Simulation summary

When vacancy-ordered double perovskite Rb2PdI6 is calculated with HSE06 with spin-orbit coupling, the ΔE_g (smallest vertical gap minus band gap, HSE06 with SOC) is 0.18 eV and the E_g(HSE06) − E_g(HSE06+SOC) is 0.07 eV.

We ran r2SCAN+rVV10 on Ba3Mg2Sb2Te2 (R-3m, rhombohedral) and found that its computed lowest direct bandgap is 1.84 eV.

We ran r2SCAN meta-GGA on double perovskite LiNd2OsO6 and found that its atomic volume is 12.2 Å^3/atom.

We ran r2SCAN meta-GGA on VMo3O6 (Pc) and found that its atomic volume is 10.6 Å^3/atom.

When BeAl2Se4 (I-4, tetragonal) is calculated with DFT (PBE), the atomic volume is 22.8 Å^3/atom.

We ran r2SCAN meta-GGA on C-type Er2Si2O7 and found that its crystal density is 5.97 g/cm³ and its decomposition energy (negative if stable) is -24 meV per atom. Measurements on Er2Si2O7 (C2/m) find a density of 5.78 g/cm³ (type C (monoclinic), powder, 293 K, pycnometer).

When Sn2P2Se6 (C2/m, monoclinic) is calculated with optB86b-vdW, the energy of exfoliation is 20.8 meV Å⁻².

We ran HSE06 hybrid DFT on CsReF8 (P4/nmm, tetragonal) and found that its computed lowest direct bandgap is 3.71 eV.

When VPO4 (P3121, trigonal) is calculated with r2SCAN+U, the atomic volume is 13.8 Å^3/atom. In the lab, VPO4 (Cmcm) shows a volume of 10.65 Å³/atom (diffraction).

We ran r2SCAN meta-GGA on Co3InPbSn (P6/mmm, hexagonal) and found that its atomic volume is 17.9 Å^3/atom.

When beta-MoB2 is calculated with r2SCAN meta-GGA, the crystal density is 7.14 g/cm³, the decomposition energy (negative if stable) is -51 meV per atom, the crystal binding energy relative to isolated atoms is 6.45 eV per atom and the DOS at E_F is 0.30 per eV per atom. When it is measured, the density is 7.12 g/cm³ (rhomb). When MoB2 (hexagonal, P6/mmm) is measured, the cohesive energy is 6.55 eV per atom (atomization energy from thermochemical data at 298 K).

We ran r2SCAN+U on K3CrO(CO3)2 (Cmmm, orthorhombic) and found that its largest local moment is 2.21 μB, its volume magnetization μ_0M is 0.00 T and its energy gain of the FM state over the most stable alternative spin configuration is -144.3 meV per magnetic atom.

When BaHfF6 (Fm-3m, cubic) is calculated with r2SCAN meta-GGA, the heat of formation is -4.14 eV per atom.

When CuCrO(AsO4) (Pnma) is calculated with r2SCAN meta-GGA, the largest local moment is 2.35 μB, the volume magnetization μ_0M is 0.26 T and the energy gain of the FM state over the most stable alternative spin configuration is -51.4 meV per magnetic atom.

We ran r2SCAN+U on MnCrO2(OH)2 (P21/c, monoclinic) and found that its net magnetization is 0.88 Bohr magnetons per atom.

We ran r2SCAN+rVV10 on LiSnBr3 (R3c) and found that its net magnetization is 0.00 Bohr magnetons per atom.

We ran r2SCAN+rVV10 on Cs2BiTaO6 (Fm-3m, cubic) and found that its heat of formation is -1.95 eV per atom.

When RbInTe3 (P21/c, monoclinic) is calculated with r2SCAN+rVV10, the crystal density is 4.78 g/cm³, the decomposition energy (negative if stable) is 63 meV per atom and the crystal binding energy relative to isolated atoms is 2.85 eV per atom.

When VB2 (P63/mmc, hexagonal) is calculated with r2SCAN meta-GGA, the crystal density is 4.85 g/cm³, the decomposition energy (negative if stable) is 95 meV per atom, the crystal binding energy relative to isolated atoms is 6.36 eV per atom and the DOS at E_F is 0.19 per eV per atom. In experiments on VB2 (hexagonal, P6/mmm), the density is 5.1 g/cm³ (X-ray) and the cohesive energy is 6.43 eV per atom (atomization energy from thermochemical data at 298 K).

When ZrBi (P63/mmc) is calculated with DFT (PBE), the heat of formation is -0.30 eV per atom.

When Li4ScCoSn2 (R3m, rhombohedral) is calculated with r2SCAN meta-GGA, the heat of formation is -0.41 eV per atom.

When YFe2Co3 (Cmmm, orthorhombic) is calculated with r2SCAN meta-GGA, the heat of formation is -0.10 eV per atom.

We ran r2SCAN meta-GGA on LaAsO4 (I41/a, tetragonal) and found that its crystal density is 5.77 g/cm³, its decomposition energy (negative if stable) is 8 meV per atom and its crystal binding energy relative to isolated atoms is 5.63 eV per atom.

When CsFeP (P4/nmm, tetragonal) (double counting: fixed, kelvin: 600) is calculated with PBEsol+DMFT at 600 K with a fixed double counting, paramagnetic, the DMFT gap in the paramagnetic phase is 0.0 eV, the mass enhancement m*/m from DFT+DMFT is 1.8, the DMFT electronic specific heat coefficient per formula unit is 14.4 mJ/(mol K²), the max. long-lived local moment m_z (DMFT, PM phase) is 0.9 μB and the highest DMFT-calculated instantaneous local moment along the quantization axis is 2.00 μB.